Simulation summary

Experimentally, undoped MgSiAs2 (I-42d) has an optical gap of 1.83 eV (at an unstated temperature). According to DFT (r2SCAN), substitutional Cl on the As site (Cl$_{As}$) in chalcopyrite MgSiAs$_{2}$ (3.12% Cl) (remark: doubtful: the cell's symmetry or starting geometry may have kept it from a lower structure) has a calculated largest eigenvalue gap in the neighborhood of the Fermi level of 0.605 eV and a calculated HOMO-LUMO gap of 0.605 eV.

According to HISS, HgP2 [Pna21] has a calculated largest eigenvalue gap in the neighborhood of the Fermi level of 2.267 eV and a calculated HOMO-LUMO gap of 2.267 eV.

According to mBJ, Au substituting for Zn in CsMg2Zn2As3 [Pmmm] (1 in 8) has a calculated largest eigenvalue gap in the neighborhood of the Fermi level of 1.475 eV and a calculated HOMO-LUMO gap of 0.000 eV.

At the hybrid DFT (HSE06) level, monoclinic HfGeSiN$_{4}$ [No. 8] shows a calculated largest eigenvalue gap in the neighborhood of the Fermi level of 3.061 eV and a calculated HOMO-LUMO gap of 3.061 eV.

At the hybrid DFT (HSE06) level, substitutional Cu on the Sn site (Cu$_{Sn}$) in monoclinic SnGeBi$_{2}$Se$_{5}$ [No. 8] (1 in 4) (remark: doubtful: the k-mesh, or the interpolation on it, may be too coarse) shows a calculated largest eigenvalue gap in the neighborhood of the Fermi level of 0.612 eV.

According to DFT (r2SCAN), a neutral O interstitial defect (O$_{i}$) in double perovskite NaCs$_{2}$SbCl$_{6}$ (30-atom cell) has a calculated largest eigenvalue gap in the neighborhood of the Fermi level of 2.736 eV and a calculated HOMO-LUMO gap of 2.736 eV.

Measurements on GaS (3-layer polytype, R-3m) find a band gap of 2.55 eV (film, room-temperature photoluminescence). At the r2SCANh level, rhombohedral GaS [No. 166] shows a calculated largest eigenvalue gap in the neighborhood of the Fermi level of 2.499 eV and a calculated HOMO-LUMO gap of 2.499 eV.

At the DFT (r2SCAN) level, cubic Tl$_{2}$GeF$_{6}$ [No. 225] shows a calculated largest eigenvalue gap in the neighborhood of the Fermi level of 5.237 eV and a calculated HOMO-LUMO gap of 5.237 eV.

At the M05 level, a neutral P-on-As antisite (P$_{As}$) (site 2 of 2) in monoclinic Ga$_{6}$NP$_{3}$As$_{2}$ [No. 6] (24-atom cell) (remark: doubtful) shows a calculated largest eigenvalue gap in the neighborhood of the Fermi level of 0.941 eV and a calculated HOMO-LUMO gap of 0.941 eV.

According to hybrid DFT (HSE06), substitutional Sb on the Se site (Sb$_{Se}$) (site 2 of 2) in tetragonal Cu$_{2}$LuLaO$_{2}$Se$_{2}$ [No. 99] (1 in 8) has a calculated largest eigenvalue gap in the neighborhood of the Fermi level of 1.462 eV and a calculated HOMO-LUMO gap of 0.000 eV.

At the HISS level, a neutral Gd vacancy in SrGd2O4 [Fd-3m] (28-atom cell) (remark: doubtful) shows a calculated largest eigenvalue gap in the neighborhood of the Fermi level of 3.809 eV, a calculated HOMO-LUMO gap of 0.000 eV, a net spin magnetic moment per cell of 46 Bohr magnetons and a largest local magnetic moment (spin contribution) of 6.933 Bohr magnetons.

According to DFT (r2SCAN), the neutral Sc vacancy (V$_{Sc}$) (site 1 of 2) in monoclinic InSc$_{3}$Y$_{4}$N$_{8}$ [No. 10] (32-atom cell) has a calculated largest eigenvalue gap in the neighborhood of the Fermi level of 0.816 eV and a calculated HOMO-LUMO gap of 0.000 eV.

According to r2SCAN+D3(BJ), the neutral Ga vacancy (V$_{Ga}$) (site 3 of 3) in trigonal Al$_{4}$Ga$_{3}$InSe$_{8}$ [No. 156] (48-atom cell) has a calculated largest eigenvalue gap in the neighborhood of the Fermi level of 0.607 eV and a calculated HOMO-LUMO gap of 0.000 eV.

According to hybrid DFT (HSE06), KNaC2 [Pnma] has a calculated largest eigenvalue gap in the neighborhood of the Fermi level of 5.490 eV and a calculated HOMO-LUMO gap of 5.490 eV.

At the r2SCAN+rVV10 level, Ta_W in K3HWOS4 [Pmn21] (1 out of 4) shows a calculated largest eigenvalue gap in the neighborhood of the Fermi level of 2.567 eV and a calculated HOMO-LUMO gap of 0.047 eV.

When undoped LiNbO3 (R3c) is measured, the band gap is 4.19 eV (ultraviolet reflectivity). According to DFT (r2SCAN), H substituting for Li in ferroelectric LiNbO3 [R3c] (1 in 14) has a calculated largest eigenvalue gap in the neighborhood of the Fermi level of 3.861 eV and a calculated HOMO-LUMO gap of 3.861 eV.